Computed values

IrCu2Al9 in P4/mmm, neutral Cu vacancy, 48-atom cell; r2SCAN-L; DOS within ~0.4 eV of EF: 0.335 states/eV per atom
TiMo3 in Immm, (010) surface, 6.6 Å film; HSE06; work function Φ: 4.76 eV
tetragonal Cu1 Pt2 W1 in P4/mmm, No. 123; PET-MAD-S 1.6 (machine-learned potential); modulus of rigidity (Hill average): 109.8 GPa; Hill-averaged Young's modulus: 280.9 GPa; single-crystal elastic constant C11: 370.5 GPa; single-crystal elastic constant C12: 101.9 GPa; single-crystal elastic constant C13: 162.8 GPa; single-crystal elastic constant C33: 307.6 GPa
tetragonal Hf1 Mn1 Rh1 Ti1 in P4mm, No. 99; PET-OMat-S (machine-learned potential); single-crystal elastic constant C44: 57.44 GPa; ν (Hill average): 0.321; speed of sound (longitudinal, polycrystalline): 5.097 km/s; transverse elastic wave velocity in the polycrystal: 2.616 km/s; elastic-constant Debye temperature TD: 351.6 K
tetragonal Ga8 Mg2 Ni1 in P4/mmm, No. 123, neutral Ga-site vacancy (site 1 of 3), supercell size: 33 atoms; HISS; DOS within ~0.4 eV of EF: 0.264 states/eV per atom
tetragonal Co4 Cu1 Ni3 P4 in I-42m, No. 121; PBEsol; E_f: -0.49 eV atom⁻¹
Ga2PSb in Cm, (010) surface, 10.2 Å film; HSE06; VBM depth below vacuum: 5.27 eV
tetragonal Au1 Ni2 Zr2(100) surface in P4/mbm, No. 127, 10.4 Å thick layer; vdW-DF-cx; work function Φ: 3.23 eV
orthorhombic O6 Pt2 Rh1 Zn1 in Cmmm, No. 65; vdW-DF-cx (remark: doubtful: the k-mesh, or the interpolation on it, may be too coarse); largest atomic spin magnetic moment: 0.197 μB
rhombohedral B2 Ba1 Fe2 O7 in R32, No. 155, N at the O position (2-fold site), on 1 of 28 sublattice sites; PBEsol (remark: not the ground state); total spin magnetic moment of the cell: 35 μB; largest atomic spin magnetic moment: 3.672 μB
Ag5BiTe6 in C2/m, neutral Ag-on-Te antisite (site 2 of 2), 36-atom cell, from the pure elements; r2SCAN+SOC (remark: doubtful: it includes the strain energy of another functional's geometry); defect formation enthalpy ΔHf: 0.55 eV
rhombohedral ordered Ge3.5Si2.5C in R3m, No. 160; r2SCAN; lattice parameter a: 3.738 Å; c-axis lattice parameter: 64.75 Å
layered perovskite distrontium ruthenate, Na at the Sr position, on 1 of 10 sublattice sites; r2SCAN; DOS within ~0.4 eV of EF: 0.470 states/eV per atom
LaYPS in R3m, Te substituting for S, 1 in 7; r2SCAN+SOC; DOS within ~0.4 eV of EF: 0.352 states/eV per atom
VO in P4/nmm; r2SCAN; volume: 8.8 A^3/atom [observed: VO (Fm-3m): volume 8.57 Å³/atom (diffraction)]
monoclinic Co1 Cu2 O5 Si1 in C2/m, No. 12, In at the Co position, on 1 of 4 sublattice sites; r2SCAN+rVV10; total spin magnetic moment of the cell: 16 μB; largest atomic spin magnetic moment: 2.651 μB
triclinic Ag2 Al1 Ga1 Te6 Zn2 in P1, No. 1; HSE06; lattice parameter a: 4.361 Å; unit-cell parameter b: 6.325 Å; c-axis lattice parameter: 7.625 Å; calculated density: 5.524 g/cm³; mean NN distance: 2.645 Å; mean Ga–neighbor distance (4 nearest neighbors): 2.654 Å
monoclinic Co1 Ga1 Os3 in Cm, No. 8; PBEsol+DMFT; max. long-lived d moment (PM state): 0.279 μB; largest instantaneous d-shell magnetic moment: 1.476 μB; quasiparticle mass renormalisation: 1.186
B2 VRu in Pm-3m, No. 221; HSE06; DOS within ~0.4 eV of EF: 1.179 states/eV per atom
Ni5 Ti1, (010) slab, thickness ≈ 10 Å, Cu substituted for the outermost Ni; r2SCAN; DOS within ~0.2 eV of EF: 0.802 states/eV per atom
trigonal Co1 Sn2 Y6 in P31m, No. 157, neutral Sn-site vacancy, 27 atoms per supercell, pure elements as reference; HSE06 (remark: doubtful: it includes the strain energy of another functional's geometry); defect formation enthalpy ΔHf: 3.02 eV
cubic Cu4 Gd1 In1 in F-43m, No. 216, Ca at the Gd position, on 1 of 4 sublattice sites; r2SCAN (remark: doubtful); total spin magnetic moment of the cell: 22.15 μB; largest atomic spin magnetic moment: 6.839 μB
monoclinic O7 Sc2 V2 in C2/m, No. 12; MACE-MPA-0 (machine-learned potential); volume: 13.3 A^3/atom
RuCo2Ni3Al6 in I4mm, neutral Co-on-Ni antisite (site 3 of 3), 24-atom cell; r2SCAN; DOS within ~0.4 eV of EF: 0.292 states/eV per atom; electron spin polarization in an energy window around EF: 23.49 %; total spin magnetic moment of the cell: 4.416 μB; largest atomic spin magnetic moment: 1.072 μB